Calculated properties

According to HSE06, ordered Hf0.5Zr0.5O2 [Pc, monoclinic] has a computed energy band gap of 5.47 eV.

According to HSE06, Ti2Ru4RhAl3 [P4mm] has a computed energy band gap of 0.00 eV.

At the DD-RSH-CAM level, SnPbSi2O8 [Cmm2, orthorhombic] (using the SnGeSi2O8 cell parameters) shows a computed energy band gap of 5.25 eV.

According to HSE06, KCuTe [P-6m2, hexagonal] has a computed energy band gap of 1.57 eV.

According to HISS+SOC, RuPtRhAl3 [Amm2, orthorhombic] has a computed energy band gap of 0.00 eV.

According to mTASK, HfTiN2O [I4mm, tetragonal] ((110) in-plane biaxial strain of +1.6%, no out-of-plane cell relaxation) has a computed energy band gap of 1.78 eV.

According to HSE06, Cs2PdBr4 [I4/mmm] has a computed energy band gap of 2.97 eV.

According to optB88-vdW, ZnGa2GeN4 [Pmm2, orthorhombic] (using the ZnGa2SnN4 cell parameters) has a computed energy band gap of 0.16 eV. When unstrained ZnGa2GeN4 (alloy, P63mc) is measured, the band gap is 3.02 eV.

According to PBEsol, Mg2PbSe4 [I-42m, tetragonal] has a computed energy band gap of 0.56 eV.

According to N12, Y2GaP [C2/m, monoclinic] has a computed energy band gap of 0.00 eV.

At the HSE06 level, ordered Hf0.5Ti0.5N [Pmma, orthorhombic] (using the HfMoN2 cell parameters) shows a computed energy band gap of 0.00 eV.

According to r²SCAN0, Hg6SeTe5 [P3m1] has a computed energy band gap of 0.58 eV.